tricopper silicide in Imm2 | r2SCAN | plasma energy 7.3 eV | root mean square Fermi speed 1.00 ×10⁶ m/s | coupling weighted logarithmic mean phonon energy 19 meV | coupling weighted root mean square phonon energy 24 meV | lambda times mean square phonon energy 170 meV² | phonon energy below which half of lambda lies 20 meV
Au4ZrMg2Y in P4/mmm | r2SCAN | plasma energy 5.6 eV | root mean square Fermi speed 0.67 ×10⁶ m/s | states of both spins at Fermi level 0.52 per eV per atom | electron phonon coupling lambda 0.69 | transport electron phonon coupling 0.69 | phonon energy below which half of the transport coupling lies 5.8 meV
Ni4TbSi in Cmmm | r2SCAN | plasma energy (a) 3.9 eV | plasma energy (b) 5.1 eV | plasma energy (c) 4.3 eV
Au5Ba in P6/mmm | r2SCAN | plasma energy 5.6 eV | root mean square Fermi speed 0.73 ×10⁶ m/s | coupling weighted logarithmic mean phonon energy 6.1 meV | coupling weighted root mean square phonon energy 7.5 meV | lambda times mean square phonon energy 40 meV² | phonon energy below which half of lambda lies 5.7 meV
Pt2Sr in Fd-3m | r2SCAN | plasma energy 4.5 eV | root mean square Fermi speed 0.46 ×10⁶ m/s | states of both spins at Fermi level 0.72 per eV per atom | electron phonon coupling lambda 0.54 | transport electron phonon coupling 0.50 | phonon energy below which half of the transport coupling lies 10 meV
Pt6TiY in P4/mmm | r2SCAN | plasma energy 3.6 eV | root mean square Fermi speed 0.43 ×10⁶ m/s | coupling weighted logarithmic mean phonon energy 12 meV | coupling weighted root mean square phonon energy 15 meV | lambda times mean square phonon energy 44 meV² | phonon energy below which half of lambda lies 13 meV
rock-salt hafnium mononitride in Fm-3m | PBEsol+SOC | plasma energy 9.2 eV | root mean square Fermi speed 1.11 ×10⁶ m/s | coupling weighted logarithmic mean phonon energy 26 meV | coupling weighted root mean square phonon energy 39 meV | lambda times mean square phonon energy 1100 meV² | phonon energy below which half of lambda lies 19 meV; vs lab value: HfN (Fm-3m): plasma energy = 8.09 eV (film, 295 K, Drude-Lorentz fit to published optical spectra)
Ga12PtY4 in Im-3m | PBEsol+SOC | plasma energy 3.2 eV | root mean square Fermi speed 0.57 ×10⁶ m/s | states of both spins at Fermi level 0.23 per eV per atom | electron phonon coupling lambda 0.28 | transport electron phonon coupling 0.28 | phonon energy below which half of the transport coupling lies 15 meV